{"formula": "trigonal Cd2SeTe", "sg": "P3m1, No. 156", "case": "(11-20) surface, film thickness 4.4 Å", "xc": "LDA", "electron affinity [eV]": 3.54}
{"formula": "TiNiGe", "sg": "Pnma", "case": "(100) surface, 9.3 Å film", "xc": "PBE", "remark": "doubtful: it includes the strain energy of another functional's geometry", "E_surf [J/m²]": 2.34}
{"formula": "monoclinic Al5Co4Ti3", "sg": "Pm, No. 6", "case": "substitutional Hf impurity at the Ti site (Hf_Ti) (site 3 of 3), 1 out of 6", "xc": "PBEsol", "lattice constant a [angstrom]": 5.415, "b [angstrom]": 3.666, "c-axis lattice parameter [angstrom]": 8.563, "average nearest-neighbor distance at the 12-coordinate dopant site [angstrom]": 2.733, "lattice volume change on a per-atom basis [%]": 1.746}
{"formula": "cubic AgMg", "sg": "Pm-3m, No. 221", "case": "(110) surface, film thickness 11.4 Å", "xc": "revPBE", "remark": "doubtful", "DOS near EF (about ±0.2 eV) [states/eV per atom]": 0.323}
{"formula": "rhombohedral AlCo", "sg": "R-3m, No. 166", "case": "(10-10) surface, film thickness 5.4 Å", "xc": "PBE", "electron work function [eV]": 4.00}
{"formula": "hexagonal As2CCa3V", "sg": "P-6m2, No. 187", "case": "substitutional Ta impurity at the vanadium site (Ta_V), 1 out of 4", "xc": "PBE", "DOS near EF (about ±0.4 eV) [states/eV per atom]": 0.631, "near-EF spin polarization [%]": 15.41, "total magnetic moment per cell [μB]": 7.192, "largest on-site spin moment [μB]": 2.430}
{"formula": "SnSiGe2S4Se4", "sg": "Pm", "case": "neutral Sn-on-S antisite (next to 2 Ge and 1 Si), 24-atom cell, from the pure elements", "xc": "LDA", "remark": "doubtful: it includes the strain energy of another functional's geometry", "defect formation enthalpy ΔHf [eV]": 0.21}
{"formula": "monoclinic SSe2Sn4Te", "sg": "Pm, No. 6", "case": "2D form, thickness 1 layer", "xc": "HSE06@PBE", "remark": "doubtful", "electron affinity [eV]": 3.47}
{"formula": "trigonal GeMgN2", "sg": "P3m1, No. 156", "case": "(11-20) surface, film thickness 6.4 Å", "xc": "PBEsol", "E_surf [J/m²]": 1.24}
{"formula": "tetragonal CdTe2Zn", "sg": "I-42d, No. 122", "case": "neutral Te self-interstitial (Te_i), pure-element reservoirs, 32-atom supercell", "xc": "PBEsol", "defect formation enthalpy ΔHf [eV]": 1.91}
{"formula": "HfZrO4", "sg": "Pban", "case": "Bi substituting for Zr, 1 in 4", "xc": "PBEsol", "remark": "doubtful: it includes the strain energy of another functional's geometry", "substitutional energy [eV]": 8.25}
{"formula": "tetragonal Ge2LaMn2", "sg": "I4/mmm, No. 139", "case": "(101) surface, film thickness 3.8 Å", "xc": "PBE", "electron work function [eV]": 4.37}
{"formula": "polar orthorhombic O2Zr", "case": "(100) surface, film thickness 8.0 Å", "xc": "HSE06@PBE", "calculated energy gap [eV]": 5.62, "observed": "bulk O2Zr (phase not stated): band gap 5.8 eV (indirect)"}
{"formula": "NiAs-type AlAs", "sg": "P63/mmc, No. 194", "case": "neutral Al self-interstitial (Al_i), 72 atoms per supercell", "xc": "PBEsol", "DOS near EF (about ±0.4 eV) [states/eV per atom]": 0.168}
{"formula": "trigonal Ba2O3Sr", "sg": "P-3m1, No. 164", "xc": "PBE", "lattice constant a [angstrom]": 3.871, "c-axis lattice parameter [angstrom]": 9.515}
{"formula": "cubic AlLuNiRe", "sg": "F-43m, No. 216", "xc": "PBEsol", "average volume per atom [Å3/atom]": 15.4}
{"formula": "Hf3W3C5", "sg": "Cm", "case": "Ta substituting for Hf (site 1 of 2), 11.1% Ta", "xc": "revPBE", "DOS near EF (about ±0.4 eV) [states/eV per atom]": 0.357}
{"formula": "hexagonal TeZn", "sg": "P63mc, No. 186", "case": "(11-20) surface, film thickness 8.6 Å", "xc": "AM05", "IP [eV]": 5.29, "observed": "TeZn (phase not stated): ionisation energy 5.76 eV (photothreshold)"}
{"formula": "trigonal CSi3", "sg": "P3m1, No. 156", "case": "neutral Si vacancy (V_Si) (next to 3 C), 36 atoms per supercell", "xc": "LDA", "DOS near EF (about ±0.4 eV) [states/eV per atom]": 0.137}
{"formula": "CoO2Pt delafossite", "case": "(11-20) surface, film thickness 7.1 Å", "xc": "PBE", "calculated energy gap [eV]": 0.00, "observed": "bulk CoO2Pt (delafossite 3R, R-3m): band gap 0 eV (metallic, no gap)"}
{"formula": "Li2AlInSe4", "sg": "I-4", "xc": "PBE", "polycrystalline transverse sound velocity [km s⁻¹]": 2.049, "θD from elastic constants [K]": 231.3}
{"formula": "monoclinic InN6Sc5", "sg": "C2/m, No. 12", "xc": "PBEsol", "E_form [eV atom⁻¹]": -1.69}
{"formula": "orthorhombic AgW4", "sg": "Fmmm, No. 69", "case": "(010) surface, film thickness 8.9 Å", "xc": "PBE", "E_surf [J/m²]": 2.52}
{"formula": "rhombohedral SSe3Sr4", "sg": "R-3m, No. 166", "xc": "RPBE", "calculated energy gap [eV]": 2.47}
{"formula": "rhombohedral CsI2Rb", "sg": "R-3m, No. 166", "xc": "MACE-MPA-0 (machine-learned potential)", "G_VRH [GPa]": 5.03, "VRH Young's modulus [GPa]": 12.98, "elastic stiffness constant C11 [GPa]": 17.06, "elastic stiffness constant C12 [GPa]": 6.61, "elastic stiffness constant C13 [GPa]": 7.82, "elastic stiffness constant C33 [GPa]": 14.32}
{"formula": "MgIn", "sg": "P4/mmm", "case": "(110) surface, 6.9 Å film", "xc": "PBEsol", "remark": "doubtful: it includes the strain energy of another functional's geometry", "E_surf [J/m²]": 0.71}
{"formula": "zircon-type HfO4Si", "case": "(110) surface, film thickness 4.7 Å", "xc": "PBE", "electron affinity [eV]": 3.88}
{"formula": "tetragonal O8SiTi3", "sg": "P-4m2, No. 115", "xc": "PBEsol", "direction-averaged optical dielectric constant": 2.929, "zero-frequency electronic refractive index (directional average)": 1.711, "linear birefringence (e-ray index minus o-ray index)": -0.003}
{"formula": "HfPtGe2", "sg": "Pmn21", "case": "(100) surface, 7.7 Å film", "xc": "r2SCAN", "DOS near EF (about ±0.2 eV) [states/eV per atom]": 0.609}
{"formula": "monoclinic LaO8Ta2Y", "sg": "P2, No. 3", "xc": "PBE", "E_form [eV atom⁻¹]": -3.28}
{"formula": "orthorhombic MoO6W", "sg": "Amm2, No. 38", "xc": "PET-OMAD-S (machine-learned potential)", "G_VRH [GPa]": 58.08, "VRH Young's modulus [GPa]": 152.5, "VRH Poisson's ratio": 0.313, "polycrystalline P-wave velocity [km s⁻¹]": 6.185, "polycrystalline transverse sound velocity [km s⁻¹]": 3.229, "θD from elastic constants [K]": 446.2}
{"formula": "MoSe3TeW", "case": "2D form", "xc": "HSE06@PBE", "remark": "doubtful", "IP [eV]": 5.40}